Computed values

Within AM05, monoclinic ordered Co₅Si₀.₅Ge₀.₅ [C2/m] (remark: doubtful: it includes the strain energy of another functional's geometry) is found to have an energy of mixing from Co5Ge and Co5Si in the Cmmm structure of 3.345 meV/atom. chalcopyrite magnesium silicon arsenide [I4̄2d] (ε_biax = +1.6% in the (100) plane) was studied in r2SCAN meta-GGA, where its lattice constant c equals 10.87 Å, its density equals 3.534 g/cm³, its mean distance to the nearest neighbour equals 2.434 Å, its shortest distance from As to its first shell of neighbours equals 2.368 Å, its longest distance from As to its first shell of neighbours equals 2.630 Å and its strain normal to the (100) plane equals -1.526 %. Measurements on unstrained MgSiAs2 (I-42d) find a = 5.908, c = 10.6 Å. CsIF [I4/mmm] was studied in r2SCAN meta-GGA, where its formation energy equals -2.03 eV per atom. tetragonal CuInSn [P4₂/mmc] was studied in optB86b-vdW, where its density of states within about 0.2 eV of the Fermi level equals 0.357 states/eV per atom. Co2NiAl [P4/mmm] (at 6 GPa) was studied in DFT (PBEsol), where its volume equals 10.7 Å³ per atom. Within HISS, orthorhombic ordered K₀.₅Li₀.₅CuBr₂ [I222] (uniaxial strain ∥ [010]: +1%) is found to have a calculated smallest direct gap of 5.086 eV. Within DFT (PBEsol), half-Heusler MgNaP is found to have a formation energy of -0.51 eV per atom. Within DFT (PBEsol), BaPbCl4 [P4/mmm] is found to have a lowest optical phonon at the zone centre (negative if imaginary) of 33.55 cm⁻¹, a mean electronic relative permittivity of 3.842, a long-wavelength refractive index (mean over directions) of 1.960 and a birefringence (extraordinary less ordinary index) of -0.039. Within MACE-MPA-0 (machine-learned potential), trigonal CGe₆Sn [P3m1] (uniaxial strain ∥ [0001]: +0.75%) (remark: without LO-TO splitting) is found to have a highest zone-center phonon frequency of 431 cm⁻¹. orthorhombic AlRuTi₂ [Immm] was studied in DFT (PBEsol), where its lowest optical phonon at the zone centre (negative if imaginary) equals 184.7 cm⁻¹, its electron-phonon coupling constant λ equals 0.614 and its electrons' mean free path at 300 K equals 2.870 nm. cubic Cs₂Se (cesium selenide) [Fm3̄m] was studied in PBEsol+SOC, where its calculated band gap equals 1.70 eV. MgHgZn2Te4 [I-4] was studied in HSE06 hybrid DFT, where its calculated band gap equals 1.70 eV. MgMoN2 [P63/mmc] was studied in PBEsol+SOC, where its calculated band gap equals 0.75 eV. tetragonal C₆HfTa₃V₂ [P4mm] was studied in optB88-vdW, where its formation energy equals -0.65 eV per atom. monoclinic ordered In₀.₅Al₀.₅P₀.₅Sb₀.₅ [Cm] was studied in PET-OMAD-S (machine-learned potential), where its elastic Debye temperature equals 269.7 K. In2Al2As3P [R3m] was studied in DFT (PBEsol), where its formation energy equals -0.30 eV per atom.